Simulation summary

We ran SevenNet-l3i5 (machine-learned potential) on Ba₂SrPbPt₂O₆ [No. 8] (+0.8% biaxial strain in the (010) plane) (remark: without LO-TO splitting) and found that its top zone-centre optical mode is 575 cm-1. When Ag₂LiAsTe₂Se₂ [No. 5] is calculated with DFT-r2SCAN, the average volume per atom is 28.0 A^3/atom. We ran DFT-r2SCAN on Mg2Cd2Se2TeS [P1] and found that its E_f is -1.05 eV atom⁻¹. When ordered Mg₀.₂₅Zn₀.₇₅Te [No. 215] (-1.5% biaxial strain in the (110) plane) is calculated with DFT-PBEsol (remark: without LO-TO splitting), the top zone-centre optical mode is 274 cm-1. We ran DFT-PBEsol on CaSiN₂ [No. 122] (at 15 GPa) (remark: without LO-TO splitting) and found that its top zone-centre optical mode is 970 cm-1. We ran rev-vdW-DF2 on TaNbCSe2 [P3m1] and found that its C33 is 65.09 GPa, its C44 is 17.75 GPa and its νH is 0.224. When SrAgGa₂Sn [No. 44] is calculated with DFT-PBEsol, the density of states within about 0.2 eV of the Fermi energy is 0.320 states/eV per atom, the isotropically averaged Drude plasma energy is 4.954 eV and the bulk resistivity × MFP, directional mean is 16.96 10⁻¹⁶ Ω m². When CuSn₄ [No. 68] is calculated with MACE-MPA-0 (machine-learned potential), the bulk modulus B is 49 GPa. When Al3Y [Pm-3m] (on the lattice of Mg3Y) is calculated with DFT-PBEsol, the lowest zone-centre optic mode frequency (negative when imaginary) is 75.56 cm-1. When ordered In₀.₆Al₀.₄Sb₀.₆As₀.₄ [No. 160] (at 1.5 GPa) is calculated with TASK, the calculated Eg is 0.38 eV. When Sc₃RuPt₂ [No. 123] is calculated with PET-OMat-S (machine-learned potential), the E_f is -1.03 eV atom⁻¹. When PbAl₂O₄ [No. 182] is calculated with DFT-PBEsol (remark: without LO-TO splitting), the top zone-centre optical mode is 987 cm-1. We ran DFT-r2SCAN on CsScSe₂ [No. 15] and found that its average volume per atom is 39.3 A^3/atom. We ran DFT-r2SCAN on ferroelectric LiNbO₃ (+1% biaxial strain in the (0001) plane) and found that its lowest zone-centre optic mode frequency (negative when imaginary) is 150.9 cm-1, its directionally averaged lattice thermal conductivity κL at 300 K is 3.702 W/mK, its 300 K lattice thermal conductivity (LTC) transverse to the c axis is 3.278 W/mK, its c-axis phonon thermal conductivity κph at T = 300 K is 4.551 W/mK and its isotopically pure lattice thermal conductivity κ_pure at 300 K, averaged over x, y and z is 3.707 W/mK. As measured, unstrained LiNbO3 (R3c) has a thermal conductivity of 4.6 W/(m K), a thermal conductivity of 4.5 W/(m K) (single crystal, in the basal plane, 300 K) and a thermal conductivity of 4.4 W/(m K) (single crystal, along c, 300 K). We ran evGW@r2SCAN on Na2YGaS4 [I-4] and found that its calculated Eg is 5.51 eV. We ran SOGGA on ZnHg₂Te₃ [No. 119] and found that its average volume per atom is 31.8 A^3/atom. We ran DFT-PBEsol on SiC [No. 25] and found that its calculated Eg is 0.39 eV. In experiments on SiC (4H, P63mc), the band gap is 3.2 eV (scanning tunnelling spectroscopy). We ran DFT-r2SCAN on CsRbCdCa₂O₄ [No. 8] (remark: without LO-TO splitting) and found that its top zone-centre optical mode is 439 cm-1. When SrPt₃Zn₂ [No. 191] is calculated with SevenNet-0 (machine-learned potential), the lowest zone-centre optic mode frequency (negative when imaginary) is 18.81 cm-1. We ran DFT-r2SCAN on ZnGaPO [No. 29] and found that its average volume per atom is 15.6 A^3/atom. When KAlSi [P63/mmc] is calculated with DFT (LDA), the shear modulus (VRH average) is 26.12 GPa, the Young's modulus (Voigt–Reuss–Hill average) is 63.57 GPa, the C11 is 121.1 GPa, the C12 is 38.06 GPa and the C13 is 7.42 GPa. We ran optB86b-vdW on NbTe₂ [No. 194] (remark: doubtful: it includes the strain energy of another functional's geometry) and found that its E_f is -0.44 eV atom⁻¹. When NaLiTa2S4 [P-3m1] is calculated with DFT-PBEsol, the lowest zone-centre optic mode frequency (negative when imaginary) is 45.39 cm-1. We ran DFT-HSE06 on SrCaPt₂Ga [No. 44] and found that its average volume per atom is 22.7 A^3/atom.